PBE+U predicts that SrMnInF7 (C2/c) has a lattice constant a of 9.720 angstrom, a b lattice parameter of 9.733 angstrom, a cell length c of 7.689 angstrom and a conventional unit cell angle β of 127.8 deg.

PBE predicts that Ni2Ge (P63/mmc, no. 194) (15 GPa) has a lattice constant a of 3.944 angstrom, a cell length c of 4.948 angstrom, a density of 9.466 g/cm3, a nearest-neighbor distance averaged over all atoms of 2.343 angstrom, a min. Ge–1NN distance of 2.277 angstrom and a first-shell Ge bond distance (max.) of 2.592 angstrom. In experiments on Ni2Ge (NiAs type, P63/mmc) at ambient pressure, a = 3.96 Å.

PBEsol predicts that Sn3Ge3Si2 (Pmm2, no. 25) (+2% [010] uniaxial strain) has a lattice constant a of 4.172 angstrom, a b lattice parameter of 4.307 angstrom, a cell length c of 11.82 angstrom, a density of 4.925 g/cm3, a nearest-neighbor distance averaged over all atoms of 2.543 angstrom and a min. Si–1NN distance of 2.467 angstrom.

PBE gives Ni4N (P-43m) a lattice constant a of 3.779 angstrom, a density of 7.652 g/cm3, a nearest-neighbor distance averaged over all atoms of 1.755 angstrom and a minimum Ni–neighbor distance d_min of 1.755 angstrom.

PBEsol predicts that spinel Rh2MgO4 (Fd-3m, no. 227) has a lattice constant a of 8.524 angstrom, a density of 6.309 g/cm3, a nearest-neighbor distance averaged over all atoms of 2.016 angstrom, a min. Mg–1NN distance of 2.006 angstrom and a first-shell Mg bond distance (max.) of 2.006 angstrom. Experiment gives it a = 8.53 Å (powder).

PBEsol gives AlGaIn2O6 (R3, no. 146) (under biaxial strain of +1% in the (11-20) plane) a lattice constant a of 5.265 angstrom, a cell length c of 13.90 angstrom, a density of 6.367 g/cm3, a nearest-neighbor distance averaged over all atoms of 1.980 angstrom, a min. Al–1NN distance of 1.925 angstrom and a first-shell Al bond distance (max.) of 1.981 angstrom.

PBEsol gives Ti2LaKO6 (I-42m, no. 121) a lattice constant a of 5.466 angstrom, a cell length c of 7.851 angstrom, a density of 5.234 g/cm3, a nearest-neighbor distance averaged over all atoms of 2.079 angstrom, a min. O–1NN distance of 1.955 angstrom and a first-shell O bond distance (max.) of 1.963 angstrom.

r2SCAN predicts that Nb4TaN5 (Cm, no. 8) (under biaxial strain of -3% in the (001) plane) has a lattice constant a of 12.22 angstrom, a b lattice parameter of 2.862 angstrom, a cell length c of 5.977 angstrom, a density of 9.932 g/cm3, a nearest-neighbor distance averaged over all atoms of 2.168 angstrom and a min. Nb–1NN distance of 2.168 angstrom.